Formula & Space group & Case & Functional & Calculated smallest direct gap [eV] & expt. \\
\hline
wurtzite ZnSe & P6_3mc, hexagonal & +1% biaxial strain in the (0001) plane & HSE06@PBE & 2.119 & ZnSe (P63mc): band gap = 2.87 eV (at 15 K, by transmission spectroscopy, on a single crystal) \\
GaAlS3 & Cc & - & PBE & 2.336 & - \\
ScAl3O6 & P-3m1, trigonal & -2% biaxial strain in the (0001) plane & PBEsol & 4.434 & - \\
Pb4Zr2Sb2O13 & Imm2, orthorhombic & at 9 GPa & PBE & 2.285 & - \\
GaS & - & 2D form, on the lattice of GaSe & r2SCAN & 1.826 & - \\
Hf2GeSiO8 & I-4, tetragonal & +0.8% biaxial strain in the (001) plane & HSE06@PBE & 6.579 & - \\
CaMgH4 & P2_1/m, monoclinic & - & GW (G₀W₀@PBEsol) & 4.904 & - \\
Sr2ZrTiO6 & P4/mmm & at 1.5 GPa & PBE & 2.443 & - \\